DFT results

formula & space group & case & functional & remark & result & expt. \\
\hline
Sr2FeBiO6 & P4/mmm & on the lattice of Sr2FeNbO6 & DFT-r2SCAN & - & mean nearest-neighbour (NN) spacing 2.107 Å; average nearest-neighbor distance at the 6-coordinate Bi site 2.012 Å & - \\
Li2TaNbO6 & R3 & +3.6% uniaxial strain along [0001] & DFT-PBEsol & - & electron effective mass 1.28 m_e & - \\
BST50 & Cm & - & DFT-HSE06 & - & calculated direct band gap 4.106 eV & BaSrTi2O6 (alloy, Pm-3m): smallest direct gap 3.96 eV (film, optical transmittance) \\
Pd$_3$Ge$_2$ & P$\bar{6}$m2 & - & PET-OMat-S (machine-learned potential) & without LO-TO splitting & highest-frequency Γ mode without LO–TO splitting 266 cm^-1 & - \\